Computed values

HSE06 gives monoclinic Cu2HgSbSe2S2 (Cm, monoclinic) (superlattice, 2/2 stacking) (remark: doubtful: the average over energy may be far from the value at the Fermi level itself, and can even change the other way) a density of states within about 0.4 eV of the Fermi level of 0.214 states/eV per atom.

MACE-MPA-0 (machine-learned potential) gives TiNbNi2Cu2 (P-3m1) a formation energy of -0.2 eV per atom.

PBEsol+D3(BJ) predicts that monoclinic PNBrCl (Cm, monoclinic) (superlattice, 2/2 stacking) has a hole mass (harmonic mean over directions) of 3.791 m_e.

PET-OMat-S (machine-learned potential) predicts that monoclinic SnNb2SiAs2 (P2_1/m, monoclinic) (superlattice, 2/2 stacking) has a bulk modulus of 127 GPa.

PBEsol gives monoclinic CaSrGe2N2 (P2_1/m, monoclinic) (superlattice, 2/2 stacking) an elastic Debye temperature of 400.4 K.

PBEsol predicts that SnO2 (P42/nmc) has a volume of 11 Å³ per atom. When SnO2 (P42/mnm) is measured, the volume is 11.91 Å³/atom (diffraction).

PBEsol gives a two-dimensional structure of PbAt2 (2L, θ = 180°, At atop At) a calculated smallest direct gap of 2.032 eV.

PBEsol predicts that monoclinic Sc3CuPt intermetallic (P2/c, monoclinic) (superlattice, 2/2 stacking) has a density of states within about 0.4 eV of the Fermi level of 0.954 states/eV per atom.

TPSS predicts that cubic Ti2RuIr intermetallic (Fm-3m, cubic) has a density of states within about 0.4 eV of the Fermi level of 1.188 states/eV per atom.

TM predicts that rhombohedral MnAsTe2 (R-3m, rhombohedral) (superlattice, 1/1 stacking) has a formation energy of 0.1 eV per atom.

HSE06+D3 predicts that a two-dimensional structure of silicon monophosphide (SiP) (bilayer, one layer rotated by 180°, P directly above Si) has a calculated band gap of 1.7 eV.

PBEsol predicts that tetragonal Ru2PtNiBa2Ge4 (P-4m2, tetragonal) (superlattice, 1/1 stacking) has a density of states within about 0.4 eV of the Fermi level of 0.428 states/eV per atom.

LAK predicts that LaCePt8 (P4/mmm) (1 + 1 superlattice) has a reflectance at 589 nm of 58.53 %, an extinction coefficient at 589 nm of 3.663, a refractive index at 193 nm of 1.292 and an extinction coefficient at 193 nm of 2.019.

WC predicts that rhombohedral Al2PSb (R-3m, rhombohedral) has a density of states within about 0.4 eV of the Fermi level of 0.366 states/eV per atom.

PET-OMat-S (machine-learned potential) gives rhombohedral InSmTeSe (R3m, rhombohedral) (superlattice, 1/1 stacking) a volume of 33 Å³ per atom.

RPA@r²SCAN predicts that tetragonal scandium hafnium zirconium nitride (Sc2HfZrN4) (P4/mmm, tetragonal) (superlattice, 1/1 stacking) has a formation energy of -2.0 eV per atom.

PBEsol gives rhombohedral AuCO3 (R-3c, rhombohedral) a density of states within about 0.4 eV of the Fermi level of 0.513 states/eV per atom.

r2SCAN predicts that monoclinic VAgAu intermetallic (Cm, monoclinic) (superlattice, 1/1 stacking) has a volume of 16 Å³ per atom.

r2SCAN predicts that tetragonal TaNbWAl intermetallic (P4mm, tetragonal) (superlattice, 3/3 stacking) has a formation energy of -0.2 eV per atom.

LDA predicts that rhombohedral Zr4CuZnGa2 intermetallic (R-3m, rhombohedral) has a density of states within about 0.4 eV of the Fermi level of 0.725 states/eV per atom.

HSE06 gives tetragonal GaNi4FeMnSi (P4/mmm, tetragonal) (superlattice, 3/3 stacking) a calculated band gap of 0.0 eV.

r2SCAN gives stannite copper cadmium germanium sulfide a formation energy of -0.5 eV per atom.

PBEsol gives MoWCr10 (Pmmm) (1 + 1 superlattice) a density of states within about 0.4 eV of the Fermi level of 0.779 states/eV per atom.

PET-MAD-S 1.6 (machine-learned potential) predicts that tetragonal silver copper bromide (AgCu2Br4) (P-42m, tetragonal) has a shear modulus (Hill average) of 4.70 GPa, a Young's modulus (Hill average) of 13.11 GPa, an elastic constant C11 of 26.42 GPa, an elastic constant C12 of 22.10 GPa, an elastic constant C13 of 18.48 GPa and an elastic constant C33 of 21.62 GPa.

SCAN gives monoclinic VZn2Se2S2 (C2, monoclinic) (superlattice, 1/1 stacking) (remark: doubtful: it includes the strain energy of another functional's geometry) a formation energy of -0.8 eV per atom.

r2SCAN predicts that monoclinic NbNaKCl2Br4 (Cm, monoclinic) (superlattice, 1/1 stacking) has a formation energy of -1.6 eV per atom.

BEEF-vdW predicts that Nb2SiC (P63/mmc) has a volume of 14 Å³ per atom.

HSE06 gives orthorhombic Cu2BeSiSe2S2 (Amm2, orthorhombic) (superlattice, 1/1 stacking) (remark: doubtful: the cells may differ in a second way, such as a distortion that only some of them made, so their differences needn't come from the stated change) a calculated band gap of 0.7 eV.

SevenNet-l3i5 (machine-learned potential) gives trigonal scandium zirconium titanium oxide (Sc4ZrTiO2) (P-3m1, trigonal) (superlattice, 2/2 stacking) (remark: doubtful: it relaxed to a cell whose proportions differ from the given one's by over 8%) a formation energy of -1.2 eV per atom.

PET-OMat-S (machine-learned potential) predicts that TaCoMo (Imma) (1 + 1 superlattice) has a volume of 15 Å³ per atom.

r2SCAN gives trigonal TaCoNiAl intermetallic (P3m1, trigonal) (superlattice, 3/3 stacking) a longitudinal speed of sound in a polycrystal of 5.668 km/s, a transverse speed of sound in a polycrystal of 3.013 km/s and an elastic Debye temperature of 425.4 K.

r2SCAN gives Ni3Cu (Imm2) a density of states within about 0.4 eV of the Fermi level of 1.058 states/eV per atom, a spin polarisation near the Fermi level of -68.48 % and a largest spin moment on one atom of 0.626 μB.